| crystal | symmetry | system | functional | computed electronic band gap [eV] | experimental value |
|---|---|---|---|---|---|
| CrTi2F9 | Cm | - | r²SCAN+U | 1.4 | - |
| Zn4TeSe3 | Pmm2 | - | HSE06 with spin-orbit coupling | 1.9 | - |
| Ca2Pt3Si | R-3m | - | DFT-HSE06 | 0.0 | - |
| MgCdTe2 | I-42d | - | DFT-HSE06 | 2.5 | - |
| InGaO2 | Pbca | - | DFT-HSE06 | 1.1 | - |
| sulvanite-type Cu3TaSe4 | P-43m | - | DFT-HSE06 | 2.5 | band gap = 2.36 eV (powder, optical measurement) |
| wurtzite-derived BeSiN2 | - | start: r²SCAN | GW (G0W0@r²SCAN) | 7.4 | - |
| Cu72Si23Sb | P-6m2 | spin polarization neglected | DFT-r2SCAN | 0.0 | - |
| Sc15In32AlO72 | P3 | - | DFT-r2SCAN | 3.0 | - |
| Sn3Bi2Sb6 | R-3m | - | DFT-HSE06 | 0.0 | - |
| wurtzite-stannite Cu2HgGeS4 | Pmn21 | - | DFT-HSE06 | 1.2 | band gap = 1.6 eV (high-temperature orthorhombic) |
| Sb2O2Se | Pnnm | - | DFT-HSE06 | 1.0 | - |
| Li5SbO5 | C2/m | - | DFT-HSE06 | 4.7 | - |
| BaLaAuS3 | Cmcm | - | r²SCAN+rVV10 | 2.0 | - |
| nitratine (NaNO3) | R-3c | - | DFT-HSE06 | 5.2 | - |
| Ba2CdSe3 | Pnma | - | G0W0 with spin-orbit coupling | 3.0 | - |
| Cu2ZnSiS4 | Pmn21 | - | DFT-HSE06 | 2.7 | band gap = 3.04 eV (orthorhombic, wurtzite-derived) |
| Zn5TeSe4 | I-4 | - | DD-r²SCANH with spin-orbit coupling | 2.6 | - |
| MgZn4S5 | I-4 | - | DFT-HSE06 | 3.6 | - |
| HfCl4 | P2/c | start: r²SCAN | GW (G0W0@r²SCAN) | 7.0 | - |
| Tl2Ca3Cl8 | C2/m | - | DFT-r2SCAN | 5.2 | - |
| Bi11MnF36 | C2 | - | r²SCAN0 | 5.2 | - |
| Cu2CdSiSeS3 | Cm | - | DFT-HSE06 | 2.1 | - |
| Pt2Ge3 | Pnma | - | OFR2 | 0.0 | - |
| ZrNbTe4 | C2/m | - | DFT-r2SCAN | 0.0 | - |
| Cu16Fe7InSn8Se32 | I-42m | - | DFT-HSE06 | 0.0 | - |
| Sc3MoN4 | I-43m | - | DFT-HSE06 | 1.6 | - |
| C3O2S2F4 | P21/c | - | r²SCAN+rVV10 | 3.9 | - |
| ZrAsSe | Immm | - | DFT-HSE06 | 0.0 | - |
| PbZrO4 | I4_1/a | - | G0W0 with spin-orbit coupling | 3.1 | - |
| IrSe2 | Pnma | - | DFT-HSE06 | 0.7 | optical gap = 1.0 eV (300 K, direct, approximate) |
| delta-BiB3O6 | - | - | DD-RSH-CAM with spin-orbit coupling | 5.5 | BiB3O6 (C2): band gap = 4.55 eV (single crystal) |